We ran PBEsol on PdPt3Si4 (space group P-1, no. 2) and found that its atomic volume is 14.8 Å³ per atom.
We ran MACE-MPA-0 (machine-learned potential) on NpRh2Ge2 (space group I4/mmm, no. 139) (+4.5% uniaxial deformation along [001]) and found that its atomic volume is 18.2 Å³ per atom.
We ran r²SCAN on Ti4InSiC2 (space group P-6m2, no. 187) and found that its atomic volume is 13.9 Å³ per atom.
We ran r²SCAN on SrRh6Sn3As (space group P-6m2, no. 187) and found that its atomic volume is 17.8 Å³ per atom.
When RhPt3 (space group Pm-3m, no. 221) is calculated with HSE06, the atomic volume is 14.7 Å³ per atom.
We ran MACE-MPA-0 (machine-learned potential) on Nb6MoRu (space group Pmmm) and found that its atomic volume is 17.3 Å³ per atom.
When Bi2Te3 (space group P-3m1, no. 164) is calculated with r2SCAN+D3(BJ), the atomic volume is 35.6 Å³ per atom. When Bi2Te3 (R-3m) is measured, the volume is 33.87 Å³/atom (diffraction).
We ran PET-OMAD-S+D3(BJ) (machine-learned potential) on AlGaSe2 (space group Cm) and found that its atomic volume is 23.1 Å³ per atom.
When Sc5AuAg4 (space group P4/mmm, no. 123) is calculated with PBEsol, the atomic volume is 19.3 Å³ per atom.
We ran PBEsol on Hf4N (space group Cmce, no. 64) (P = 7.5 GPa) and found that its atomic volume is 17.1 Å³ per atom.
We ran optPBE-vdW on VPtAl (space group P6_3/mmc, no. 194) (spin polarisation off) and found that its atomic volume is 14.6 Å³ per atom.
We ran rev-vdW-DF2 on ordered W0.5Mo0.5O2 (space group Amm2, no. 38) and found that its atomic volume is 11.6 Å³ per atom.
We ran r²SCAN on Si5GeSn4 (space group R3m) and found that its atomic volume is 26.0 Å³ per atom.
When TiNb2MoO6 (space group R3, no. 146) is calculated with MACE-MPA-0 (machine-learned potential) (remark: doubtful: it relaxed to a cell whose proportions differ from the given one's by over 8%), the atomic volume is 12.2 Å³ per atom.
We ran MACE-MPA-0 (machine-learned potential) on Mo4Rh8Co3Ni (space group Cm, no. 8) (under biaxial strain of +2% in the (010) plane) and found that its atomic volume is 13.9 Å³ per atom.
When BeCdGe2As4 (space group I-4, no. 82) is calculated with MACE-MPA-0 (machine-learned potential), the atomic volume is 23.3 Å³ per atom.
We ran vdW-DF3-opt2 on CdO (space group Fm-3m, no. 225) and found that its atomic volume is 13.3 Å³ per atom. Measurements on it find a volume of 12.95 Å³/atom (diffraction).
When InNi8CuSn2 (space group P3m1) is calculated with r2SCAN+rVV10, the atomic volume is 12.6 Å³ per atom.
When Hf4Zr2GaBi2 (space group Amm2, no. 38) is calculated with HISS, the atomic volume is 22.1 Å³ per atom.
We ran PET-OMat-S (machine-learned potential) on RuCoPtPd (space group Pmmm, no. 47) and found that its atomic volume is 14.0 Å³ per atom.
When C10H18Br2N4S2Sn (space group P-1, no. 2) (P = 6 GPa) is calculated with r2SCAN+D3(BJ), the atomic volume is 8.8 Å³ per atom. As measured, C10H18Br2N4S2Sn (P-1) at ambient pressure has a volume of 11.75 Å³/atom (293 K, diffraction).
We ran r2SCAN+D4 on C4H21NO6 (space group P2_1/m, no. 11) and found that its atomic volume is 7.7 Å³ per atom. Experiment gives it a volume of 8.27 Å³/atom (100 K, diffraction).
When CH4N2S (space group P2_1/c, no. 14) is calculated with HSE06+D3, the atomic volume is 11.9 Å³ per atom. In experiments on it, the volume is 11.88 Å³/atom (diffraction).
We ran MS0 on Co2AlGa2 (space group P-3m1, no. 164) and found that its atomic volume is 13.1 Å³ per atom.
We ran PET-MAD-S 1.6 (machine-learned potential) on SrPdCu4 (space group P-6m2) (+1.5% biaxial strain in the (0001) plane) and found that its atomic volume is 16.5 Å³ per atom.
When AgGa6Sn (space group P4/mmm) is calculated with GAM, the atomic volume is 19.3 Å³ per atom.
When MgPt2Al (space group P4/mmm, no. 123) (+1% uniaxial deformation along [001]) is calculated with r²SCAN, the atomic volume is 15.0 Å³ per atom.
When TaSiC2 (space group P3m1, no. 156) is calculated with r²SCAN, the atomic volume is 12.3 Å³ per atom.
We ran MACE-MPA-0 (machine-learned potential) on NbIr (space group Pmma) and found that its atomic volume is 16.2 Å³ per atom. Experimentally, NbIr (P4/mmm) has a volume of 15.67 Å³/atom (diffraction).
When PdPt2AgO6 (space group Cmmm, no. 65) (under biaxial strain of +1.6% in the (001) plane) is calculated with PET-MAD-S 1.6 (machine-learned potential), the atomic volume is 11.8 Å³ per atom.
When In2Se3S2 (space group Cm, no. 8) is calculated with PBEsol, the atomic volume is 25.2 Å³ per atom.
We ran PBEsol on Mn4Al4Si3Ge (space group I4mm) (no spin) and found that its atomic volume is 13.8 Å³ per atom.